Q: What does r²SCAN give for magnesium zinc mercury telluride (MgZn3Hg2Te6) [C2, no. 5]?
A: The atomic volume is 31.6 Å³ per atom.

Task: estimate the rVV10 result for C4H5NO4Te [P-1, no. 2].
Answer: atomic volume 10.9 Å³ per atom

Task: estimate the MS1 result for BeAl2SiN4 [I-42m].
Answer: atomic volume 9.4 Å³ per atom

Task: estimate the GGA-PBEsol result for titanium [P6/mmm, no. 191].
Answer: atomic volume 16.4 Å³ per atom
When Ti (P63/mmc) is measured, the volume is 17.66 Å³/atom (diffraction).

Q: What does MACE-MPA-0 (machine-learned potential) give for TiMnAg6 [P4/mmm]?
A: The atomic volume is 17.7 Å³ per atom.

Q: What does SevenNet-l3i5+D3(BJ) (machine-learned potential) give for C16H22Br6F2P2Sn [P-1]?
A: The atomic volume is 13.0 Å³ per atom.

Q: What does MACE-MPA-0 (machine-learned potential) give for SrB2S4 [R-3, no. 148] ((0001) plane strained biaxially by +2%)?
A: The atomic volume is 24.0 Å³ per atom.
Measurements on unstrained SrB2S4 (R-3) find a volume of 21.93 Å³/atom (diffraction).

Q: What does r²SCAN give for ZrVCu2Ga4 intermetallic [P4mm, no. 99]?
A: The atomic volume is 15.2 Å³ per atom.

Task: estimate the r²SCAN result for Zr3Ti3GaBi2 intermetallic [P-62m, no. 189] ((0001) plane strained biaxially by +2.4%).
Answer: atomic volume 21.3 Å³ per atom

Q: What does PET-OMat-S (machine-learned potential) give for Pd2CuSn intermetallic [P4/mmm, no. 123] (at 4 GPa)?
A: The atomic volume is 15.4 Å³ per atom.

Q: What does rev-vdW-DF2 give for Fe2AsI [R3m, no. 160] (at 4.5 GPa)?
A: The atomic volume is 18.4 Å³ per atom.

Task: estimate the HSE result for SrCaMg4Al4N8 [P1] (+0.75% biaxial strain in the (001) plane).
Answer: atomic volume 12.2 Å³ per atom

Task: estimate the r²SCAN result for Co3GaAl2 intermetallic [I4/mmm, no. 139] (ordering with I4/mmm symmetry, 67% of pairs unlike).
Answer: atomic volume 11.3 Å³ per atom

Task: estimate the BEEF-vdW result for Cd4Sb2Se [I4/mmm, no. 139].
Answer: atomic volume 31.6 Å³ per atom

Task: estimate the PET-MAD-S 1.6 (machine-learned potential) result for PtPdSb4 [P4/mmm].
Answer: atomic volume 24.2 Å³ per atom

Q: What does MACE-MPA-0 (machine-learned potential) give for Y5Mn3Sb8 [R-3m]?
A: The atomic volume is 27.4 Å³ per atom.

Q: What does MACE-MPA-0 (machine-learned potential) give for platinum copper silicide (Pt3CuSi6) [R-3m, no. 166]?
A: The atomic volume is 15.9 Å³ per atom.

Task: estimate the MACE-MPA-0 (machine-learned potential) result for lanthanum manganese iridium phosphide (LaMnIrP2) [F222, no. 22].
Answer: atomic volume 16.7 Å³ per atom

Q: What does optPBE-vdW give for Ge4Se3Te [Pm, no. 6] (uniaxially strained by +0.8% along [010])?
A: The atomic volume is 26.7 Å³ per atom.

Q: What does GGA-PBEsol give for titanium aluminum nitride (Ti3AlN2) [P6_3/mmc, no. 194]?
A: The atomic volume is 11.7 Å³ per atom.

Q: What does PET-MAD-S 1.6 (machine-learned potential) give for Zr2SiGe [Fm-3m, no. 225] (at 12 GPa)?
A: The atomic volume is 16.8 Å³ per atom.

Q: What does GGA-PBEsol give for Al6N2P3As [P3m1, no. 156] (at 8 GPa)?
A: The atomic volume is 16.1 Å³ per atom.

Task: estimate the GGA-PBEsol result for bismuth oxysulphide [Pnnm, no. 58] (at 3 GPa).
Answer: atomic volume 16.9 Å³ per atom

Task: estimate the GGA-PBEsol result for barium silver gold antimonide (Ba2AgAu4Sb3) [P-4m2, no. 115] (uniaxially strained by +0.75% along [110]).
Answer: atomic volume 25.1 Å³ per atom

Task: estimate the HSE06+D3(BJ) result for C6H9FO4 [P212121] (at 2 GPa).
Answer: atomic volume 7.9 Å³ per atom
Measurements on C6H9FO4 (P212121) at ambient pressure find a volume of 8.98 Å³/atom (150 K, diffraction).

Task: estimate the PET-OMat-S (machine-learned potential) result for HfZr4Zn5 intermetallic [P4/mmm, no. 123] (uniaxially strained by +1.6% along [100]).
Answer: atomic volume 18.5 Å³ per atom

Q: What does SevenNet-l3i5 (machine-learned potential) give for Ag2SbGaSe4 [Ama2, no. 40]?
A: The atomic volume is 28.7 Å³ per atom.

Task: estimate the r²SCAN+D3(BJ) result for CTe2 [Pbcn] (at 2 GPa).
Answer: atomic volume 28.0 Å³ per atom

Task: estimate the SevenNet-l3i5 (machine-learned potential) result for CoFe3PdNi3 [Imm2].
Answer: atomic volume 12.0 Å³ per atom

Task: estimate the r²SCAN result for BaMoCl6 [R-3].
Answer: atomic volume 28.9 Å³ per atom

Q: What does PET-OMat-S (machine-learned potential) give for Y6FeBi2 intermetallic [P-62m, no. 189]?
A: The atomic volume is 28.1 Å³ per atom.

Task: estimate the PET-MAD-S 1.6+D3(BJ) (machine-learned potential) result for CF4 [Fdd2].
Answer: atomic volume 12.4 Å³ per atom
In the lab, CF4 (C2/c) shows a volume of 13.32 Å³/atom (diffraction).